First-principles data

formula, space group, system, expt., functional, remark, result
L12-ordered Fe₃Pt, -, -, volume 12.97 Å³/atom (diffraction), PBE, -, volume per atom 13 A^3/atom
In2GaAs2Sb, Imm2, "(010) surface, 13.1 Å film", -, PBEsol, -, ionization energy 4.6 eV
Ca₂Pd₃AuSi₄, C222, -, -, PBEsol, -, Au–neighbour distance averaged over the 4 closest atoms 2.508 Å
Na₂LiSbO₄, P6̄m2, "zinc substituting for lithium (Zn_{Li}), ε_biaxial = -1%, strain plane (0001) in the ordered-cell basis, doping level 1/4", -, LDA, doubtful: it includes the strain energy of another functional's geometry, substitution energy E_sub -0.4 eV
GeSi3, P3m1, "Ga substituting for Si (next to 1 Ge and 3 Si), 1 in 27", -, LDA, -, lattice constant a 3.842 Å; c 6.375 Å; average nearest-neighbor distance at the 4-coordinate dopant site 2.392 Å; change in cell volume per atom 0.338 %
ordered AlAs₀.₈₇₅Sb₀.₁₂₅, C2, "zinc substituting for aluminum (Zn_{Al}) (site 2 of 4), 1-in-16 replacement", -, PBEsol+D3(BJ), doubtful: it includes the strain energy of another functional's geometry, substitution energy E_sub 1.1 eV
SnGeSeTe, P4mm, -, -, PBEsol, -, ΔH_f -0.2 eV atom⁻¹
Hf2Au, I4/mmm, -, "a = 3.231, c = 11.606 Å (X-ray powder diffraction)", PBEsol, -, lattice constant a 3.209 Å; c 11.55 Å; theoretical density 15.46 g/cm^3; mean distance to the closest neighbouring atom 2.942 Å; shortest nearest-neighbor distance 2.942 Å